Computed values

## Be2YNbSi2 (P-3m1), -2% biaxial strain in the (0001) plane
MACE-MPA-0 (machine-learned potential) results
E(ε) − E(0): 10.95 meV/atom
mean in-plane stress σ$_{∥}$ (positive = tensile): -6.022 GPa

## monoclinic TaNbO$_{5}$ (P2$_{1}$/m, no. 11), (001) plane strained biaxially by -1.5%
DFT (PBEsol) results
E(ε) − E(0): 6.914 meV/atom
mean in-plane stress σ$_{∥}$ (positive = tensile): -5.545 GPa

## kyanite (Al$_{2}$SiO$_{5}$) (P-1, no. 2)
DFT (r2SCAN) results
computed direct gap E$_{g}$,dir: 6.742 eV
measured: band gap = 9.4 eV (kyanite, 300 K, normal-incidence specular reflectance)

## cubic Sr$_{2}$HfSiO$_{6}$ (Fm-3m, no. 225)
DFT (r2SCAN) results
remark: without LO-TO splitting
ω$_{max}$(Γ): 863 1/cm

## cubic perovskite strontium hafnate
DFT (PBEsol) results
mean atomic volume: 13.8 Å³/atom

## monoclinic Ta$_{3}$NbN$_{4}$O$_{4}$ (Cm, no. 8), (001) plane strained biaxially by +3%
DFT (r2SCAN) results
maximum distance from Ta to its first-shell neighbors: 2.487 angstrom
strain perpendicular to the (001) plane: -1.558 %

## cubic NaYZr$_{2}$O$_{6}$ (Fm-3m, no. 225)
revPBE results
computed E$_{g}$: 2.50 eV

## TaSbF (P3m1)
rev-vdW-DF2 results
computed E$_{g}$: 0.00 eV

## rhombohedral Zn$_{3}$InScO$_{6}$ (R3m, no. 160)
SevenNet-0 (machine-learned potential) results
Hill-averaged shear modulus G$_{H}$: 44.17 GPa
Hill Young's modulus E$_{H}$: 119.8 GPa
elastic constant C$_{11}$: 213.6 GPa
elastic constant C$_{12}$: 133.0 GPa
elastic constant C$_{13}$: 87.30 GPa
elastic constant C$_{33}$: 207.1 GPa

## HfSnS4 (P-3m1)
HSE06@PBE results
computed direct gap E$_{g}$,dir: 2.609 eV

## alpha-sodium hydroxide (Cmcm, no. 63), P21/m symmetry prior to optimization
DFT (r2SCAN) results
energy relative to the Cmcm phase: 0.00 meV/atom

## B4N3As (P3m1)
PET-OMAD-S (machine-learned potential) results
mean atomic volume: 7.5 Å³/atom

## Bi$_{3}$AsSe$_{6}$, sheet, uniaxial Δa/a$_{0}$ = +4.8% at fixed transverse dimensions, with a the shortest lattice vector
DFT (PBE) results
remark: doubtful
VBM depth below vacuum: 5.93 eV

## Sc2AlGaN4 (P3m1), -3.6% uniaxial strain along [1-100]
DFT (PBEsol) results
unit-cell parameter a: 3.262 angstrom
length of lattice vector c: 31.53 angstrom
theoretical density: 4.065 g/cc
mean nearest-neighbour distance: 1.950 angstrom
minimum distance from Ga to its nearest neighbors: 1.948 angstrom
maximum distance from Ga to its first-shell neighbors: 1.999 angstrom

## ZnGeO3 (R3c), on the lattice of ZnSnO3
DFT (PBEsol) results
mean nearest-neighbour distance: 1.947 angstrom
mean distance d$_{avg}$ of the 6 nearest atoms from the Ge site: 2.051 angstrom

## monoclinic Pb$_{3}$Zn$_{2}$SeTe$_{4}$ (C2/m, no. 12), uniaxial strain ∥ [100]: -0.8%
DFT (PBEsol) results
computed E$_{g}$: 0.00 eV

## orthorhombic BaSrZrTiO$_{6}$ (Pmm2, no. 25), uniaxial strain ∥ [001]: -0.8%
PET-OMAD-S+D3(BJ) (machine-learned potential) results
E(ε) − E(0): 0.574 meV/atom
axial stress under uniaxial loading (tensile positive): -1.885 GPa

## Pb3SeTe2 (P-3m1)
DFT (PBEsol) results
mean atomic volume: 31.7 Å³/atom

## fluorite TiO2 (Fm-3m)
GW (G0W0 from PBE) results
computed direct gap E$_{g}$,dir: 2.872 eV
measured: TiO2 (anatase, I41/amd): smallest direct gap = 3.98 eV (experiment quoted from earlier work)

## IrCo2 (Immm)
rSCAN results
total magnetic moment per atom: 0.00 μB/atom

## HfSiTe, sheet, +2% biaxial strain in its plane
optB88-vdW results
computed E$_{g}$: 0.00 eV

## GaBP2 (R3m)
PBEsol+D3 results
remark: without LO-TO splitting
ω$_{max}$(Γ): 729 1/cm

## InGaSe3, sheet, -2% uniaxial strain in its plane, at right angles to a shortest lattice vector
PET-MAD-S 1.6 (machine-learned potential) results
E(ε) − E(0): 2.422 meV/atom
uniaxial stress (tension positive): -1.481 N/m

## orthorhombic HfSn$_{3}$O$_{8}$ (Cmmm, no. 65), (001) biaxial strain, ε$_{∥}$ = -1.5%, ε$_{⊥}$ = 0
SevenNet-0 (machine-learned potential) results
E(ε) − E(0): 6.783 meV/atom
mean in-plane stress σ$_{∥}$ (positive = tensile): -5.967 GPa

## monoclinic CdBe$_{3}$Te$_{4}$ (Cm, no. 8)
LAK results
harmonic average of the effective mass of holes over crystal directions: 0.396 m₀

## monoclinic Mg$_{2}$Zn$_{3}$CdO$_{6}$ (Cm, no. 8)
SevenNet-0+D3(BJ) (machine-learned potential) results
mean atomic volume: 12.8 Å³/atom

## IrO2 (P42/mnm)
vdW-DF-C09 results
wavenumber of the lowest-lying optical phonon at the Brillouin zone centre (negative if imaginary): 152.3 1/cm

## ThMn12-type Be$_{12}$Ti
DFT (PBEsol) results
mean atomic volume: 8.5 Å³/atom

## BiSbS$_{3}$, sheet, in-plane ε$_{xx}$ = ε$_{yy}$ = -0.8%
DFT (r2SCAN) results
remark: doubtful
CBM depth below vacuum: 5.18 eV

## rock-salt VC (Fm-3m), at 3 GPa
MACE-MPA-0 (machine-learned potential) results
mean atomic volume: 8.9 Å³/atom
measured: VC (Fm-3m) at ambient pressure: volume = 9.14 Å³/atom (diffraction)

## AgCuO (Cmcm), +3% biaxial strain in the (100) plane, other dimensions held
DFT (PBEsol) results
electron effective mass: 5.28 m₀

## trigonal Ag$_{2}$CuSn (P3m1, no. 156), P = 10 GPa
WC results
average DOS within approximately ±0.2 eV of the Fermi level: 0.300 states/eV per atom